Mg2TiSiN4 in Pmn21, +0.5% biaxial strain in the (001) plane; HSE06; cell volume per atom: 11 Å³/atom
orthorhombic PbZrO3; r2SCAN; cell volume per atom: 14 Å³/atom; vs experiment: volume = 14.27 Å³/atom (100 K, diffraction)